Computed values

Ru4RhAl5 in P4/mmm, (101) surface, 8.7 Å film by PBEsol -> electronic density of states near the Fermi level (within about 0.2 eV) 0.767 states/eV per atom
BaIr2BP in No. 107, C(B), site fraction 1/5 by r2SCAN -> electronic density of states near the Fermi level (within about 0.4 eV) 0.241 states/eV per atom
W in No. 223 by PBEsol -> V/N 16.0 A^3/atom [measured: volume 16.42 Å³/atom (diffraction)]
Ta7WC4 in Pm, Mo substituting for Ta (site 5 of 7), 1 in 14 by TM (remark: doubtful: it includes the strain energy of another functional's geometry) -> substitution energy E_sub 0.86 eV
CrNbCN in R3m by PBEsol -> electronic density of states near the Fermi level (within about 0.4 eV) 0.506 states/eV per atom, spin polarization near EF 26.74 %, largest single-site spin moment (m_max) 1.737 Bohr magnetons
RbTlIn2I2Cl2 in No. 10 by PET-MAD-S 1.6 (machine-learned potential) (remark: doubtful: the cell and its end members may not have kept one structure) -> excess enthalpy over a mechanical mixture of P2/m RbTlIn2I4 and P2/m RbTlIn2Cl4 50.58 meV atom⁻¹
Ba2Cu3AgO4 in No. 12 by PBEsol -> calculated energy gap 1.48 eV
HgZn7S7Te in Pm by HSE06 -> calculated max. energy gap near EF 1.478 eV, calculated E_gap (HOMO-LUMO) 1.478 eV
Cd2AlBiO6 in No. 146 by evGW0@r2SCAN (remark: doubtful) -> calculated max. energy gap near EF 1.933 eV
ordered Ga0.75Al0.25P0.75Sb0.25 in No. 38, Ti(Al), site fraction 1/4 by r2SCAN -> total magnetization of the cell 1 Bohr magnetons, largest single-site spin moment (m_max) 0.756 Bohr magnetons
ordered Ta0.125Nb0.875P in No. 35 by PBEsol -> bulk modulus K 205 GPa
Hf2V3Fe in No. 166, v(Hf)^{×}, cell size N_atoms = 24 by r2SCAN -> mean outward displacement of first-shell atoms from the defect site 0.021 Å, maximum host-atom displacement Δr_max 0.095 Å
GaAlSe3 in No. 161, (11-20) slab, 6.4 Å thick layer by GW (G₀W₀@r2SCAN) (remark: doubtful: the cells may differ in a second way, such as a distortion that only some of them made, so their differences needn't come from the stated change) -> calculated lowest direct band-gap energy E_dir 2.363 eV
InGa2As2Sb in No. 44, (100) slab, 6.3 Å thick layer by PBEsol -> CBM depth below vacuum 4.67 eV
MgCu5 in F-43m, Pb substituting for Mg, 1 in 4 by AM05 (remark: doubtful: it includes the strain energy of another functional's geometry) -> substitution energy E_sub 1.01 eV
La4N2SSe2 in No. 12 by r2SCAN -> V/N 24.6 A^3/atom